Calculated properties

Crystal, Space group, Case, Theory, Remark, Result, measured
gamma-TiH, P42/mmc, -, WC, -, mean atomic volume 10 Å3/atom, -
Ga3PAsSb, "P3m1, No. 156", -, DFT-PBE, -, mean atomic volume 25 Å3/atom, -
Na5LiSe6, "P-62m, No. 189", "+1.6% [001] uniaxial strain, lateral dimensions fixed", DFT-PBEsol, -, mean nearest-neighbour (NN) spacing 2.711 Å; minimum first-shell coordination distance d_min of Na 2.962 Å; longest Na bond length in the first coordination shell 3.109 Å, -
Ge3S5Se, "P3m1, No. 156", lattice fixed to that of Sn3S5Se, PBE+D3(BJ), -, calculated band-gap energy 0.2 eV, -
Cd3Be3SSe5, P3m1, -1.5% biaxial strain in the (0001) plane, HSE06@PBE, -, calculated band-gap energy 1.6 eV, -
VNbO4, "Cmmm, No. 65", "ε_biax = +3% in the (010) plane, all other strains zero", vdW-DF-cx, -, total magnetic moment per atom 0.3 Bohr magnetons per atom, -
CeMg, "Pm-3m, No. 221", -, PW91, without LO-TO splitting, ω_max(Γ) 215 cm⁻¹, -
InS, -, sheet, LDA (VWN), -, calculated direct band gap 2.174 eV, -
ZrSi2GeO8, P-1, -, LDA+U, -, hole effective mass mh* harmonically averaged over directions 1.610 m0, -
Pd, Fm-3m, -, LAK, -, mean atomic volume 16 Å3/atom, volume 14.75 Å³/atom (diffraction)
4H-Ge, P63/mmc, +5.4% shear strain between [1-100] and [11-20], RPBE, -, calculated band-gap energy 0.0 eV, -
WAsI, "P-6m2, No. 187", at a pressure of 3 GPa, PBE+D3(BJ), -, electronic DOS in a window of about ±0.2 eV centered on the Fermi energy 0.695 states/eV per atom, -